Simulation summary

cubic double perovskite TaAlSr<sub>2</sub>O<sub>6</sub>, substitutional sodium on the tantalum site, 1 in 4; r2SCAN (remark: doubtful: the moment doesn't fit the electron count, so bands are partly filled on this k-mesh); calculated largest eigenvalue gap in the neighborhood of the Fermi level: 3.876 eV; calculated energy of the lowest unoccupied state relative to the highest occupied state: 0.000 eV
trirutile-type Ta<sub>2</sub>MgO<sub>6</sub>, substitutional tellurium on the magnesium site, 1 in 4; HLE16; calculated largest eigenvalue gap in the neighborhood of the Fermi level: 2.170 eV; calculated energy of the lowest unoccupied state relative to the highest occupied state: 0.000 eV; vs measured: Ta2MgO6 (P42/mnm): optical gap = 4.28 eV (at an unstated temperature, from the absorption edge in transmission, on a single crystal)
alpha-cristobalite GeO<sub>2</sub>, substitutional copper on the germanium site, 1 in 8; CAM-B3LYP (remark: doubtful); calculated largest eigenvalue gap in the neighborhood of the Fermi level: 5.355 eV; vs measured: undoped GeO2 (rutile, P42/mnm): band gap = 4.68 eV (10 K, optical absorption)
AlIn<sub>3</sub>As<sub>2</sub>Sb<sub>2</sub> (space group Amm2); r2SCAN+D3(BJ)-ATM; calculated largest eigenvalue gap in the neighborhood of the Fermi level: 0.246 eV; calculated energy of the lowest unoccupied state relative to the highest occupied state: 0.246 eV